Calculated properties

Q: What does r²SCAN+D4 give for monoclinic Mg2Si2P3As (space group C2)?
A: The volume is 21.2 Å³ per atom.

Task: estimate the DFT-r2SCAN result for GaAl3As4 (space group R3m).
Answer: volume 22.9 Å³ per atom

Q: What does PET-OMAD-S (machine-learned potential) give for rhombohedral CuAl4Si (space group R-3m)?
A: The volume is 16.6 Å³ per atom.

Task: estimate the PET-OMat-S (machine-learned potential) result for rhombohedral Al7P3As2Sb2 (space group R3m).
Answer: volume 24.1 Å³ per atom

Task: estimate the PET-OMat-S (machine-learned potential) result for tetragonal SnSi5C6 (space group P-4m2).
Answer: volume 11.3 Å³ per atom

Task: estimate the r²SCAN+D3(BJ) result for monoclinic AuPS2 (space group Pm) (biaxial ε∥ = +1%, (100) plane).
Answer: volume 22.1 Å³ per atom

Task: estimate the DFT-PBEsol result for tetragonal MgIr2Ga (space group P4/mmm).
Answer: volume 14.0 Å³ per atom

Q: What does DFT-HSE06 give for InGeGaSe3 (space group Fmm2)?
A: The volume is 23.1 Å³ per atom.

Task: estimate the DFT-HSE06 result for orthorhombic CuAlF5 (space group Immm).
Answer: volume 11.5 Å³ per atom

Task: estimate the PET-MAD-S 1.6 (machine-learned potential) result for InVO4 (space group Pnc2).
Answer: volume 11.4 Å³ per atom
When InVO4 (Cmcm) is measured, the volume is 13.53 Å³/atom (diffraction).

Task: estimate the PET-MAD-S 1.6+D3(BJ) (machine-learned potential) result for monoclinic La4TeSe3At4 (space group Cm).
Answer: volume 39.6 Å³ per atom

Task: estimate the vdW-DF3-opt1 result for Cu6SnWS8 (space group F-43m).
Answer: volume 19.4 Å³ per atom